According to PET-MAD-S 1.6 (machine-learned potential), cubic Pb3SnSeS3 (space group Pm-3m) has a shear modulus (Hill average) of 26.58 GPa, a Young's modulus (Hill average) of 68.54 GPa, an elastic constant C11 of 126.1 GPa, an elastic constant C12 of 18.30 GPa, an elastic constant C44 of 15.85 GPa and a highest zone-centre vibration of the computed cell of 98.96 cm⁻¹.

At the PET-OMat-S (machine-learned potential) level, tetragonal GdNiSi (gadolinium nickel silicide) (space group P4/nmm) shows a shear modulus (Hill average) of 45.43 GPa, a Young's modulus (Hill average) of 116.0 GPa, an elastic constant C11 of 155.3 GPa, an elastic constant C12 of 29.33 GPa, an elastic constant C13 of 72.20 GPa and an elastic constant C33 of 121.8 GPa.

According to PBE, CrMo3 (space group Fm-3m) has a density of 9.521 g/cm³, a mean distance to the nearest neighbour of 2.680 Å, a lattice constant a of 6.189 Å, a mean distance from Cr to its 8 nearest neighbours of 2.680 Å and a mean distance from Mo to its 8 nearest neighbours of 2.680 Å.

According to r2SCAN+rVV10, W3MoS8 (space group Pmm2) has a calculated widest gap near the Fermi level of 1.015 eV and a calculated gap between filled and empty levels of 1.015 eV. Measurements on Mo0.25W0.75S2 (alloy, P63/mmc) find an optical gap of 1.9 eV (1 layer, reflectance contrast at room temperature).

At the SCAN level, barium on the lanthanum site in hexagonal LaRu3Si2 (lanthanum ruthenium silicide) (space group P6/mmm) (1 in every 6 substituted) shows a density of states within about 0.4 eV of the Fermi level of 0.433 states/eV per atom.

At the r2SCAN+rVV10 level, a (0001)-oriented film of SiO2 (thickness ~13 Å, Se replacing the outermost O atoms) shows an electron affinity of 3.89 eV.

According to PET-OMAD-S (machine-learned potential), triclinic ZnMg3Si4N8 (space group P1) has a formation energy of -1.21 eV/atom.

According to LDA (VWN), monoclinic Fe3Ni3Au2 intermetallic (space group P2/m) (remark: doubtful: it includes the strain energy of another functional's geometry) has an energy of mixing from Fe3Ni5 and Fe3Au5 in the P2/m structure of 64.89 meV/atom.

According to PBE0@PBE, monoclinic Li3AlGa2O6 (lithium aluminum gallium oxide) (space group C2/m) has a calculated band gap of 6.70 eV.

At the PBEsol level, a neutral Se vacancy in a sheet of Sc2SeTe2 (35-atom cell) (remark: doubtful: the moment doesn't fit the electron count, so bands are partly filled on this k-mesh) shows a net spin moment of the cell of 0.500 μB and a largest spin moment on one atom of 0.085 μB.

According to PBE, a neutral V-on-P antisite (site 2 of 4) in TiVP4O14 (space group P1) (40-atom cell) has a calculated widest gap near the Fermi level of 1.539 eV and a calculated gap between filled and empty levels of 0.211 eV.

At the PBE level, the (110) surface of B2 RhAl (space group Pm-3m) (6.4 Å film) shows a work function of 4.74 eV.

At the PBEsol level, rhombohedral Ga4Lu3InO12 (gallium lutetium indium oxide) (space group R3) shows a formation energy of -2.38 eV/atom.

According to PET-OMat-S (machine-learned potential), a trigonal AlB2P3(11-20) slab (space group P3m1) (film thickness 8.5 Å) has a surface energy of 0.88 J/m2.

According to SevenNet-l3i5 (machine-learned potential), a neutral tellurium-site vacancy (3-fold site) in rhombohedral GeSb2Se2Te2 (space group R3m) (28-atom supercell, elemental reference states) (remark: doubtful: it includes the strain energy of another functional's geometry) has a formation energy of 1.05 eV.

At the HSE06 level, a sheet of GaTe (under +2.4% of biaxial strain in its plane) shows an ionization potential of 5.57 eV.